Calculated properties

| Compound | Symmetry | System | Theory | Remark | Result | experimental value |
|---|---|---|---|---|---|---|
| NbMnAs | P-62m | neutral Mn-on-As antisite (next to 3 Mn and 6 Nb), 27-atom cell | HSE | not the ground state | maximum site-projected spin moment 3.939 μB | - |
| trigonal InAlBP3 | P3m1, #156 | substitutional germanium on the phosphorus site (next to 1 B), 1 in 27 | r²SCAN-L | doubtful: it includes the strain energy of another functional's geometry | ΔE_sub 2.24 eV | - |
| trigonal InGa2TeSe2 | P3m1, #156 | neutral gallium monovacancy (next to 1 In and 3 Te), 48-atom cell, from the pure elements | MACE-MPA-0+D3(BJ) (machine-learned potential) | - | formation energy E_f 1.78 eV | - |
| Sr2GeO4 | P21/c | S substituting for O (site 1 of 4), 1 in 16 | HSE | - | ΔE_sub 2.54 eV | - |
| cubic BaSnO3 | Pm-3m | - | r²SCAN | - | compression modulus 160 GPa | bulk modulus 176 GPa (cubic perovskite, powder, 300 K, high-pressure synchrotron x-ray diffraction) |
| Mg3Zn2In | P4/mmm | - | PBEsol+D3(BJ) | - | calculated band-gap energy 0.00 eV | - |
| monoclinic ZrNi5Zn7 | C2, #5 | neutral zinc monovacancy (next to 4 Ni, 9 Zn and 1 Zr), 26-atom cell, from the pure elements | HSE | doubtful: it includes the strain energy of another functional's geometry | formation energy E_f 1.29 eV | - |
| cubic BaMnAl3 | Pm-3m, #221 | substitutional potassium on the barium site, 1 in 8 | LDA | doubtful: it includes the strain energy of another functional's geometry | ΔE_sub 1.45 eV | - |
| trigonal VMo2CrN4(11-20) slab | P3m1, #156 | 6.9 Å film | HSE | doubtful: it includes the strain energy of another functional's geometry | surface formation energy 2.97 J m-2 | - |
| orthorhombic Hf2Zn3 | Cmcm, #63 | - | HISS | - | mean density of states in a window of roughly ±0.2 eV centred on EF 0.486 states/eV per atom | - |
| tetradymite-type Bi2Te2Se | - | substitutional zirconium on the bismuth site, 1 in 14 | r²SCAN+D3(BJ) | - | lattice constant a 4.318 Å; unit-cell parameter c 30.65 Å; average distance from the dopant site to its 6 nearest neighbors 2.838 Å; lattice volume change on a per-atom basis -0.389 % | - |
| tetragonal Rh2Pt | I4/mmm, #139 | neutral rhodium monovacancy, 27-atom cell | r²SCAN+SOC | - | mean density of states in a window of roughly ±0.4 eV centred on EF 1.382 states/eV per atom | - |
| trigonal NiPtBi2 | P-3m1, #164 | - | vdW-DF-C09 | - | V/N 21.2 A^3/atom | - |
| monoclinic In4Ga3P6As | Cm, #8 | neutral indium monovacancy (site 2 of 4), 42-atom cell | GGA-PBEsol | - | maximum site-projected spin moment 0.190 μB | - |
| Sc3In2Te6 | C2/m | (110) surface, 11.9 Å film | r²SCAN | - | VBM depth below vacuum 4.80 eV | - |
| ZrPdAg | I4mm | (100) surface, 8.7 Å film | MACE-MPA-0 (machine-learned potential) | - | surface formation energy 1.65 J m-2 | - |